First-principles data

Ir7Co [Fm-3m] by vdW-DF-cx => density of states within about 0.4 eV of the Fermi level 1.207 states/eV per atom, spin polarisation near the Fermi level 6.27 %, largest spin moment on one atom 0.786 μB
MgLaPt2Al2 [P-3m1], (10-10) surface, 11.4 Å film by DFT (r2SCAN) => mean distance to the nearest neighbour 2.636 Å, distance between the film's outermost nuclei 10.10 Å, shortest distance between two atoms 2.369 Å
HfTaSe2Te2 [P2/m], sheet, 2 layers by HSE06+D3(BJ) (remark: doubtful) => work function 4.64 eV
Ta2W5Mo [Pbam], neutral tungsten monovacancy (V_W) (site 2 of 3), 32 atoms/cell by TM => density of states within about 0.4 eV of the Fermi level 0.560 states/eV per atom
ScPdGa4 [P21/m], neutral palladium monovacancy (V_Pd), supercell size: 24 atoms, reference: pure elements by DFT (r2SCAN) => formation energy 1.63 eV
V3AlC2 [P63/mmc], nitrogen at the carbon position (N_C), substitution level 1/16 by SOGGA => substitution energy -1.32 eV
full-Heusler NbNi2Ga by DFT (r2SCAN) => lattice constant a 5.932 Å; vs experimental value: a = 5.956 Å (experimental value quoted from Waki et al.)
LaMoN3 [P21/m] by TM => mean electron effective mass 1.08 m_e
SrCa2LaIr [P2/m], platinum at the iridium position (Pt_Ir), substitution level 1/6 by hybrid DFT (HSE06) => density of states within about 0.4 eV of the Fermi level 0.605 states/eV per atom
In3Se4 [C2/m], (010) surface plane, 9.9 Å thick film by HISS => work function 4.67 eV
La2PdO2 [I4/mmm] by DFT-PBEsol => volume 19.9 Å³/atom
Ag2AuNTe4 [P-421m] by PET-MAD-S 1.6 (machine-learned potential) (remark: doubtful: it relaxed to a cell whose proportions differ from the given one's by over 8%) => formation energy 0.32 eV/atom
ZrNi2Si2 [I4/mmm], gallium at the nickel position (Ga_Ni), substitution level 1/10 by MACE-MPA-0 (machine-learned potential) => substitution energy 1.41 eV
SrCa3Cu4 [P3m1], (11-20) surface plane, 4.2 Å thick film by DFT (r2SCAN) (remark: doubtful) => density of states within about 0.2 eV of the Fermi level 0.471 states/eV per atom
Ge2SnTe4 [P-1], antimony at the germanium position (Sb_Ge), substitution level 1/10 by DFT-PBEsol => lattice constant a 4.053 Å, lattice constant b 7.093 Å, lattice constant c 8.238 Å, mean distance from the doped site to its 6 nearest neighbours 3.017 Å, change in volume per atom 1.698 %
Ir3Ni5Si8 [Cm] by DFT-PBEsol => density of states within about 0.4 eV of the Fermi level 0.234 states/eV per atom
Sn2AsTe [P-3m1], neutral tin-on-arsenic antisite (Sn_As) (site 1 of 2), 36 atoms/cell by hybrid DFT (HSE06) => density of states within about 0.4 eV of the Fermi level 0.362 states/eV per atom
YFe4Sn6, (001) film, about 9 Å thick (on the ordered crystal's own axes), with Pb for the outermost Sn by hybrid DFT (HSE06) => computed band gap 0.00 eV
clinopyroxene MgGeO3 [C2/c], molybdenum at the germanium position (Mo_Ge), substitution level 1/8 by hybrid DFT (HSE06) => lattice constant a 9.645 Å, lattice constant b 8.996 Å, lattice constant c 5.196 Å, mean distance from the doped site to its 4 nearest neighbours 1.907 Å, change in volume per atom 1.295 %
Sc5In3N8 [Pmmm], neutral indium monovacancy (V_In) (site 3 of 3), 32 atoms/cell by DFT (LDA) (remark: doubtful: the moment doesn't fit the electron count, so bands are partly filled on this k-mesh) => net spin moment of the cell 0.653 μB, largest spin moment on one atom 0.055 μB
Rb2LiRhBr6 [P-3m1] by MS1 => computed smallest direct gap 2.287 eV
Nb8CN4 [P4/mmm], Cl substituting for C, 1 in 4 by DFT (r2SCAN) => lattice constant a 4.405 Å, lattice constant c 8.728 Å, mean distance from the doped site to its 6 nearest neighbours 2.492 Å, change in volume per atom 1.312 %
CaMgCu2P2 [P-3m1] by DFT-PBEsol (remark: without LO-TO splitting) => highest zone-center phonon frequency 319 cm-1
CaZrP2 [R3m], (11-20) surface, 7.6 Å film by DFT (r2SCAN) => mean distance to the nearest neighbour 2.593 Å, distance between the film's outermost nuclei 5.991 Å, shortest distance between two atoms 2.479 Å
HfNb2WN4 [P-6m2], (11-20) surface plane, 5.9 Å thick film by hybrid DFT (HSE06) (remark: doubtful: it includes the strain energy of another functional's geometry) => surface energy 2.27 J/m2
Sn2HgS3 [I4/mmm] by DFT-PBEsol => formation energy -0.34 eV/atom
ScTi5Co6 [C2/m], hafnium at the titanium position (Hf_Ti) (site 2 of 3), substitution level 1/10 by DFT-PBEsol => substitution energy 0.19 eV
Ag5Au3Al6 [Amm2] by DFT-PBEsol => density of states within about 0.4 eV of the Fermi level 0.228 states/eV per atom
In3Se2 [Fdd2], neutral selenium self-interstitial (Se_i), 30 atoms/cell by HISS => density of states within about 0.4 eV of the Fermi level 0.198 states/eV per atom
beta-MoGe2 [I4/mmm], Fe substituting for Ge, 1 in 18 by DFT (r2SCAN) => lattice constant a 3.310 Å, lattice constant c 8.223 Å, mean distance from the doped site to its 10 nearest neighbours 2.703 Å, change in volume per atom -0.182 %
Ti4TaRu3Cu2 [R3m] by DFT (r2SCAN) => density of states within about 0.2 eV of the Fermi level 0.591 states/eV per atom
ZnSnPSb [I212121], oxygen at the phosphorus position (O_P), substitution level 1/8 by optPBE-vdW => substitution energy -0.98 eV